Simulation summary

- orthorhombic VNbO$_4$ [Cmmm, #65], -2% uniaxial strain along [100]: DFT (PBEsol) atomic volume 10.7 Å³/atom
- tetragonal Ti$_2$Ga$_2$SnGe [P4mm, #99], +1% uniaxial strain along [110]: SevenNet-l3i5 (machine-learned potential) atomic volume 18.1 Å³/atom
- hexagonal PbTaTe$_3$ [P6$_3$/mmc, #194], at 2 GPa: DFT (PBEsol) atomic volume 27.9 Å³/atom
- tetragonal AuLi$_2$AsS$_4$ [P$\bar{4}$2m, #111]: DFT (PBEsol) atomic volume 20.4 Å³/atom
- tetragonal Mn$_6$AgZnN$_2$ [P4/mmm, #123], +0.8% uniaxial strain along [100]: DFT (PBEsol) atomic volume 11.0 Å³/atom
- 1T-tantalum disulphide [P$\bar{3}$m1, #164]: PBE+D3(BJ) atomic volume 18.5 Å³/atom; vs lab value: TaS2 (Fmm2): volume = 35.06 Å³/atom (diffraction)
- MgZn5O6 [P3m1]: DFT (PBEsol) atomic volume 11.8 Å³/atom
- Zr2N2S [P-3m1], -2.4% biaxial strain in the (11-20) plane: PET-OMat-S+D3(BJ) (machine-learned potential) atomic volume 13.9 Å³/atom; vs lab value: unstrained Zr2N2S (P-3m1): volume = 14.43 Å³/atom (diffraction)
- rhombohedral Nb$_3$V$_3$As$_2$ [R32, #155], +1.6% uniaxial strain along [11-20]: DFT (PBE) atomic volume 15.3 Å³/atom
- tetragonal GeSi$_5$N$_8$ [I$\bar{4}$, #82], +0.75% uniaxial strain along [110]: DFT-LDA atomic volume 9.8 Å³/atom
- trigonal AgBi$_2$Sb$_2$ [P$\bar{3}$m1, #164], at 2 GPa: DFT (PBE) atomic volume 26.6 Å³/atom
- SnSeTe [P-3m1]: vdW-DF-cx atomic volume 29.3 Å³/atom
- cubic Co$_3$NiSi$_8$ [Pm$\bar{3}$m, #221], +0.8% uniaxial strain along [001]: GFN1-xTB (tight binding) atomic volume 13.9 Å³/atom
- KAsO2 [Pbcm], +2% biaxial strain in the (100) plane: MACE-MPA-0 (machine-learned potential) atomic volume 20.1 Å³/atom; vs lab value: unstrained KAsO2 (Pbcm): volume = 18.03 Å³/atom (diffraction)
- orthorhombic TiVSi$_2$ [Pmm2, #25], +2.4% biaxial strain in the (010) plane: MACE-MPA-0 (machine-learned potential) atomic volume 14.0 Å³/atom
- trigonal Zr$_4$Nb$_2$C$_3$N$_3$ [P$\bar{3}$m1, #164], +1.2% uniaxial strain along [11-20]: DFT (PBEsol) atomic volume 11.8 Å³/atom
- orthorhombic MgZn$_4$O$_5$ [Imm2, #44]: DFT (r2SCAN) atomic volume 11.9 Å³/atom
- zinc-blende CdTe [F-43m]: DFT (PBE) atomic volume 35.9 Å³/atom; vs lab value: volume = 34.01 Å³/atom (diffraction)
- ordered MoS0.25Se0.25Te1.5 [Pm]: r2SCAN+D3(BJ) atomic volume 23.7 Å³/atom
- FeSn2 [Fmmm], +1% uniaxial strain along [001]: SevenNet-0 (machine-learned potential) atomic volume 18.7 Å³/atom; vs lab value: unstrained FeSn2 (I4/mcm): volume = 18.92 Å³/atom (295 K, diffraction)
- trigonal HfSSe [P3m1, #156], -1.5% uniaxial strain along [1-100]: rev-vdW-DF2 atomic volume 22.9 Å³/atom
- orthorhombic Cs$_2$PbCdBr$_6$ [Pmm2, #25]: DFT-LDA atomic volume 34.9 Å³/atom
- orthorhombic Pb$_2$SSe [Pmmn, #59]: MACE-MPA-0 (machine-learned potential) atomic volume 28.8 Å³/atom
- tetragonal hafnium(IV) oxide [P4$_2$/nmc, #137]: PET-OMat-S (machine-learned potential) atomic volume 11.2 Å³/atom; vs lab value: HfO2 (P21/c): volume = 11.53 Å³/atom (diffraction)